Within DFT-r2SCAN, CrTaS4 (P-6m2, #187) is found to have an electronic density of states near the Fermi level (within about 0.2 eV) of 0.398 states/eV per atom.

Within PET-OMat-S (machine-learned potential), gray antimony (Sb) (biaxial ε∥ = -2.4%, (0001) plane) is found to have a volume of 31.3 Å^3/atom. Experimentally, unstrained Sb (R-3m) has a volume of 29.96 Å³/atom (4 K, diffraction).

Within MACE-MPA-0 (machine-learned potential), PdNiAgIn2 (P3m1, #156) (biaxial ε∥ = +1.5%, (0001) plane) is found to have a volume of 19.2 Å^3/atom.

TaW3S8 (Imm2, #44) was studied in rev-vdW-DF2, where its volume equals 18.2 Å^3/atom.